Simulation summary

## Te2SeSO8 (space group Cm, #8), +2% biaxial strain in the (010) plane
r2SCAN results
lattice parameter a: 13.32 Å
lattice constant b: 6.654 Å
cell parameter along the c axis: 4.557 Å
density ρ: 4.282 g/cm³
nearest-neighbor distance averaged over all atoms: 1.716 Å
distance from selenium to the closest atom in its first coordination shell: 1.696 Å

## AgCu2PS4 (space group Pmn21, #31)
r2SCAN results
lattice parameter a: 7.634 Å
lattice constant b: 6.267 Å
cell parameter along the c axis: 6.175 Å
density ρ: 4.430 g/cm³
nearest-neighbor distance averaged over all atoms: 2.183 Å
distance from copper to the closest atom in its first coordination shell: 2.281 Å
experimental value: a = 7.632, b = 6.292, c = 6.176 Å (single crystal, 293 K, single-crystal X-ray diffraction, on the paper's own axes)

## Rb2KNbO4 (space group I-42m, #121)
PBEsol results
lattice parameter a: 5.675 Å
cell parameter along the c axis: 11.44 Å
density ρ: 3.306 g/cm³
nearest-neighbor distance averaged over all atoms: 2.184 Å

## MgScNO (space group P4/mmm, #123)
r2SCAN results
lattice parameter a: 3.115 Å
cell parameter along the c axis: 4.370 Å
density ρ: 3.886 g/cm³
nearest-neighbor distance averaged over all atoms: 2.185 Å
distance from oxygen to the closest atom in its first coordination shell: 2.185 Å
longest O bond length in the first coordination shell: 2.203 Å

## ordered Sn0.25Ge0.75S (space group Pm, #6), -1.2% biaxial strain in the (001) plane
r2SCAN+rVV10 results
lattice parameter a: 4.379 Å
lattice constant b: 3.650 Å
cell parameter along the c axis: 10.78 Å
density ρ: 4.482 g/cm³
nearest-neighbor distance averaged over all atoms: 2.447 Å
distance from tin to the closest atom in its first coordination shell: 2.599 Å

## VCoGe (space group P63/mmc, #194), -1.6% biaxial strain in the (0001) plane
r2SCAN results
lattice parameter a: 4.020 Å
cell parameter along the c axis: 5.156 Å
density ρ: 8.398 g/cm³
nearest-neighbor distance averaged over all atoms: 2.407 Å
distance from germanium to the closest atom in its first coordination shell: 2.321 Å
longest Ge bond length in the first coordination shell: 2.655 Å

## ordered Cd0.75Zn0.25S0.5Te0.5 (space group P3m1, #156), at 6 GPa
HSE06 results
lattice parameter a: 4.176 Å
cell parameter along the c axis: 13.78 Å
density ρ: 5.763 g/cm³
nearest-neighbor distance averaged over all atoms: 2.475 Å

## HfMnIrRh (space group F-43m, #216)
r2SCAN results
lattice parameter a: 6.320 Å
density ρ: 13.91 g/cm³
nearest-neighbor distance averaged over all atoms: 2.737 Å

## ZnSiS3 (space group R-3, #148)
HSE06+D3 results
lattice parameter a: 5.931 Å
cell parameter along the c axis: 17.52 Å
density ρ: 3.540 g/cm³
nearest-neighbor distance averaged over all atoms: 2.270 Å

## gamma''-NbNi3 (space group I4/mmm), -0.5% uniaxial strain along [110]
r2SCAN results
lattice parameter a: 3.599 Å
cell parameter along the c axis: 7.431 Å
density ρ: 9.282 g/cm³
nearest-neighbor distance averaged over all atoms: 2.537 Å
distance from nickel to the closest atom in its first coordination shell: 2.537 Å
longest Ni bond length in the first coordination shell: 2.586 Å
experimental value: unstrained NbNi3 (γ'' (body-centred tetragonal), I4/mmm): a = 3.624, c = 7.406 Å

## CaY2InN (space group P4/mmm)
r2SCAN results
lattice parameter a: 4.828 Å
cell parameter along the c axis: 4.845 Å
density ρ: 5.098 g/cm³
nearest-neighbor distance averaged over all atoms: 2.616 Å

## Ca3NBi (space group P63/mmc, #194)
HSE06 results
lattice parameter a: 6.946 Å
cell parameter along the c axis: 6.004 Å
density ρ: 4.544 g/cm³
nearest-neighbor distance averaged over all atoms: 2.574 Å
average bond length from Bi to its 12 closest atoms: 3.602 Å

## Sc6CoNi3Zn2 (space group I4mm)
r2SCAN results
lattice parameter a: 4.504 Å
cell parameter along the c axis: 19.39 Å
density ρ: 5.366 g/cm³
nearest-neighbor distance averaged over all atoms: 2.743 Å
distance from zinc to the closest atom in its first coordination shell: 2.854 Å
longest Zn bond length in the first coordination shell: 3.317 Å

## Ag3In2GaO6 (space group C2/m)
r2SCAN results
lattice parameter a: 5.510 Å
lattice constant b: 9.551 Å
cell parameter along the c axis: 6.539 Å
density ρ: 7.231 g/cm³
nearest-neighbor distance averaged over all atoms: 2.056 Å
lattice parameter β (conventional cell): 106.4 deg

## chalcopyrite AgInS2
HSE06 results
lattice parameter a: 5.915 Å
cell parameter along the c axis: 11.35 Å
density ρ: 4.797 g/cm³
nearest-neighbor distance averaged over all atoms: 2.502 Å
distance from sulfur to the closest atom in its first coordination shell: 2.476 Å
longest S bond length in the first coordination shell: 2.581 Å
experimental value: a = 5.828, c = 11.19 Å (chalcopyrite, L.T., 298 K), density = 5 g/cm³ (chalcopyrite, low-temperature form)

## YPb2 (space group Cmcm, #63), +0.75% biaxial strain in the (100) plane
r2SCAN results
lattice parameter a: 4.497 Å
lattice constant b: 16.94 Å
cell parameter along the c axis: 4.528 Å
density ρ: 9.692 g/cm³
nearest-neighbor distance averaged over all atoms: 3.199 Å
distance from yttrium to the closest atom in its first coordination shell: 3.236 Å
experimental value: YPb2 (Cmcm): a = 4.55, b = 16.46, c = 4.45 Å (diffraction, on the paper's own axes)

## TaNb2Mo3Al2 (space group C2, #5)
r2SCAN results
lattice parameter a: 7.133 Å
lattice constant b: 7.154 Å
cell parameter along the c axis: 5.084 Å
density ρ: 9.070 g/cm³
nearest-neighbor distance averaged over all atoms: 2.598 Å
lattice parameter β (conventional cell): 90.29 deg

## TaMo3Au2 (space group Amm2, #38)
r2SCAN results
lattice parameter a: 3.342 Å
lattice constant b: 4.325 Å
cell parameter along the c axis: 13.66 Å
density ρ: 14.51 g/cm³
nearest-neighbor distance averaged over all atoms: 2.733 Å

## Sc4InAl2N7 (space group R3m, #160)
r2SCAN results
lattice parameter a: 3.123 Å
cell parameter along the c axis: 53.07 Å
density ρ: 4.964 g/cm³
nearest-neighbor distance averaged over all atoms: 2.181 Å

## K2CaMgP2 (space group P-4m2, #115)
HSE06 results
lattice parameter a: 4.708 Å
cell parameter along the c axis: 7.576 Å
density ρ: 2.023 g/cm³
nearest-neighbor distance averaged over all atoms: 2.956 Å

## NaNCO (space group Cmcm)
r2SCAN results
lattice parameter a: 3.434 Å
lattice constant b: 10.67 Å
cell parameter along the c axis: 6.183 Å
density ρ: 1.906 g/cm³
nearest-neighbor distance averaged over all atoms: 1.520 Å

## SrMgZn2Si2 (space group P-3m1, #164)
PBEsol results
lattice parameter a: 4.208 Å
cell parameter along the c axis: 7.619 Å
density ρ: 4.247 g/cm³
nearest-neighbor distance averaged over all atoms: 2.635 Å

## SiF4 (space group I-43m, #217), at 4 GPa
HSE06+D3 results
lattice parameter a: 5.024 Å
density ρ: 2.725 g/cm³
nearest-neighbor distance averaged over all atoms: 1.560 Å
distance from silicon to the closest atom in its first coordination shell: 1.560 Å
longest Si bond length in the first coordination shell: 1.560 Å
experimental value: SiF4 (I-43m) at ambient pressure: a = 5.41 Å (128 K), density = 2.18 g/cm³

## InGa2Sn (space group P4/mmm, #123)
r2SCAN results
lattice parameter a: 5.371 Å
cell parameter along the c axis: 3.134 Å
density ρ: 6.849 g/cm³
nearest-neighbor distance averaged over all atoms: 3.109 Å